Computed values

| Crystal | Symmetry | Case | Method | Remark | Result | experimental value |
|---|---|---|---|---|---|---|
| ZnIrCrTi (110) surface | No. 216 | 4.3 Å slab | DFT-PBEsol | - | γ_surf 2.2 J/m2 | - |
| SnPtRuTi | No. 44 | - | DFT-HSE06 | - | computed energy gap 0.0 eV | - |
| Mn2Fe3Ge3 | R-3m | - | DFT-r2SCAN | doubtful | ΔHf 0.1 eV atom⁻¹ | - |
| ZnNi4Y2As3 | No. 115 | neutral Ni vacancy (site 1 of 3), 30-atom host supercell | TASK | - | mean density of states in a window of roughly ±0.4 eV centred on EF 0.475 states/eV per atom | - |
| Rh3Ti | No. 221 | - | PBEsol+SOC | - | mean density of states in a window of roughly ±0.4 eV centred on EF 0.917 states/eV per atom | - |
| SnLiAs | No. 166 | - | r²SCANh | - | computed energy separation between the highest filled and lowest empty states 0.179 eV | - |
| ordered In0.25Al0.75As | No. 115 | neutral Al vacancy (site 1 of 3), 32-atom cell, μi = μi(pure element) | DFT-r2SCAN | - | formation energy 4.4 eV | - |
| rhombohedral NdOF | - | - | HISS | - | computed energy gap 6.0 eV | - |
| W3Hf3C4Si2 | No. 156 | Nb-on-Hf substitution (site 2 of 3), 16.7% Nb substitution | AM05 | - | mean density of states in a window of roughly ±0.4 eV centred on EF 0.422 states/eV per atom | - |
| Ru2SmGe2 | No. 139 | - | DFT-r2SCAN | - | atomic volume 18 Å³/atom | volume 17.88 Å³/atom (diffraction) |
| RhYMg (001) surface | No. 62 | 12.7 Å slab | DFT-HSE06 | doubtful: it includes the strain energy of another functional's geometry | γ_surf 1.2 J/m2 | - |
| KFr3Br2Cl2 | No. 65 | - | LAK | - | ΔHf -2.1 eV atom⁻¹ | - |